Computed values

We ran optB88-vdW on Ni3InAl2 [P4/mmm] and found that its atomic volume is 13.2 Å³ per atom.
In the lab, CrSi2 (P6422) shows a volume of 12.02 Å³/atom (diffraction). We ran DFT (PBEsol) on CrSi2 (chromium disilicide) [#70] and found that its atomic volume is 11.6 Å³ per atom.
When Al2Ti [#191] is calculated with r2SCAN meta-GGA, the lowest zone-center optical phonon frequency (negative if imaginary) is 107.7 cm-1.
We ran rVV10 on 1T-niobium(IV) selenide [#164] (+5.4% shear, axes [11-20] and [0001]) and found that its lowest zone-center optical phonon frequency (negative if imaginary) is 139.1 cm-1.
When AlAg2Ba2 [#71] (constrained to the Sr2Ag2Al lattice) is calculated with r2SCAN+SOC, the DOS near EF (about ±0.2 eV) is 0.617 states/eV per atom.
We ran HSE12s on CuAg2Pt3 [#164] (uniaxial strain ε = -2% along [11-20]) and found that its DOS near EF (about ±0.2 eV) is 0.304 states/eV per atom, its elastic strain energy is 5.045 meV per atom and its σ_uniaxial (tensile > 0) is -5.572 GPa.
We ran TM on OsTaP [#189] (remark: doubtful: it includes the strain energy of another functional's geometry) and found that its ΔHf is -0.59 eV/atom.
We ran TM on AlGa2InSb4 [#121] and found that its calculated Eg^dir is 0.468 eV.
When Sc2O2Se [#164] is calculated with r2SCAN meta-GGA (remark: without LO-TO splitting), the highest optical phonon frequency at Γ is 511 cm-1.
We ran DFT (PBEsol) on PbSiO4 [#20] and found that its lowest zone-center optical phonon frequency (negative if imaginary) is 42.65 cm-1.
We ran r2SCAN meta-GGA on Y3MgC [#221] and found that its a is 4.994 Å, its density is 4.040 g/cm^3 and its average nearest-neighbour interatomic distance is 2.704 Å.
We ran SOGGA on Cd5MgS2Te4 [#156] and found that its ΔHf is -0.45 eV/atom.
When Bi4SeTe5 [#166] (uniaxial strain ε = +1.6% along [1-100]) is calculated with r2SCAN+rVV10, the average transverse strain is -0.542 %.
When GaMoNbSc [#99] is calculated with r2SCAN-L, the atomic volume is 17.6 Å³ per atom.
We ran r2SCAN meta-GGA on CuPS3 [#136] (remark: without LO-TO splitting) and found that its highest optical phonon frequency at Γ is 572 cm-1.
When Cu2Mg3Sr [#191] is calculated with HSE06 hybrid DFT, the calculated bandgap is 0.00 eV.